DFT results

crystal & space group & case & functional & remark & result & expt. \\
\hline
hexagonal MoSeTe & P$\bar{6}$m2, #187 & neutral point defect F$_{\mathrm{i}}$, supercell of 24 atoms & LDA & doubtful: the moment doesn't fit the electron count, so bands are partly filled on this k-mesh & total spin moment m$_s$ of the cell 0.649 μB; max. atomic spin moment m$_s$ 0.105 μB & - \\
(100)-oriented orthorhombic GePd$_2$Si surface & Pmma, #51 & 4.9 Å thick layer & PBEsol & - & electronic DOS in a window of about ±0.2 eV centered on the Fermi energy 0.205 states/eV per atom & - \\
orthorhombic MoSe$_4$W & Pmmn, #59 & atomically thin sheet, 2-layer stack & HSE06 & - & calculated direct band gap 1.865 eV & bulk MoSe4W (alloy, P63/mmc): smallest direct gap 1.56 eV (optical absorption at room temperature) \\
monoclinic Mo$_3$W & C2/m, #12 & - & r2SCAN & - & electronic DOS in a window of about ±0.2 eV centered on the Fermi energy 0.505 states/eV per atom & - \\
Na2MgZnAs2 & P-4m2 & neutral Na vacancy, under -2% of biaxial strain in the (001) plane, 24-atom cell, from the pure elements & PBEsol & - & formation enthalpy 1.5 eV & - \\
monoclinic Mo$_2$S$_5$Se$_3$W$_2$ & Cm, #8 & atomically thin sheet, 2-layer stack & r²SCAN+rVV10 & doubtful & ionization potential 4.8 eV & - \\
TiSnSe4 & P2/m & sheet, 1 layer & r2SCAN & doubtful: it includes the strain energy of another functional's geometry & E$_f$ -0.8 eV per atom & - \\
tetragonal KLaO$_6$TiZr & I$\bar{4}$, #82 & - & MACE-MPA-0 (machine-learned potential) & - & frequency of the highest optical mode at Γ in the computed cell 748.2 1/cm & - \\